Pb₄SSeTe₂ (P3m1); DFT (LDA); volume 36.1 Å³ per atom
Au₂SiSe₃ (Cmc2₁); r²SCAN+D3(BJ); mean electron effective mass 0.35 electron masses
La2Rh3Al (R-3m); WC; density of states within about 0.2 eV of the Fermi level 0.397 states/eV per atom
KB₂SbO₆ (R-3); DFT-PBEsol; shear modulus (Hill average) 36.08 GPa; Young's modulus (Hill average) 90.32 GPa; elastic constant C11 184.5 GPa; elastic constant C12 34.39 GPa; elastic constant C13 33.98 GPa
Sn₂Ag (Fm-3m), under biaxial strain of -1.6% in the (111) plane; HSEsol (remark: doubtful); mean Fermi velocity 11.74 10⁵ m/s; energy relative to the unstrained cell -1.907 meV/atom
W₂InScN₆ (Pm); DFT (LDA) (remark: doubtful: it includes the strain energy of another functional's geometry); formation energy -0.80 eV per atom
TlCdCsCl₆ (P312); r²SCAN+rVV10; mean electron effective mass 1.13 electron masses
RuIn3 (P42/mnm), +2.4% biaxial strain in the (110) plane; PET-OMat-S (machine-learned potential); energy relative to the unstrained cell 12.11 meV/atom; mean in-plane stress, positive in tension 3.396 GPa
BiY₂SbSe₆ (Pm); DD-RSH-CAM+SOC; theoretical smallest direct gap 1.161 eV
Pd₄PtNiMg₆ (I4/mmm), uniaxial strain ε = -1.6% along [001]; DFT-r2SCAN; lattice constant a 4.287 Å; lattice constant c 19.96 Å; density 7.470 g/cm³; mean distance to the nearest neighbour 2.703 Å; shortest distance from Pt to its first shell of neighbours 2.683 Å; longest distance from Pt to its first shell of neighbours 3.031 Å
quaternary Heusler CoFeVSi, at the lattice parameters of VFeCoGa; DFT-PBEsol; net magnetic moment 0.48 μB per atom [expt.: CoFeVSi (alloy, Fm-3m): saturation moment per atom = 0.525 μB (film, 10 K, saturation magnetisation)]
GeNb₃C₃Sn (Pmm2), under biaxial strain of +1.5% in the (001) plane; r²SCAN+rVV10; longest distance from C to its first shell of neighbours 2.184 Å; strain normal to the (001) plane -1.978 %
BiSbTe5 (Cm), -1% uniaxial strain along [010]; PET-MAD-S 1.6+D3(BJ) (machine-learned potential); volume 37.3 Å³ per atom
NbNi3 (Pmmn), +2% uniaxial strain along [010], other dimensions held; r²SCAN+rVV10; density of states within about 0.2 eV of the Fermi level 0.647 states/eV per atom; energy relative to the unstrained cell 5.654 meV/atom; uniaxial stress, positive in tension 7.348 GPa
AlNiRuTi (P4mm); DFT-PBEsol; formation energy -0.67 eV per atom
TiZr₂HfO₈ (Pm); evGW0@r²SCAN; theoretical band gap 6.01 eV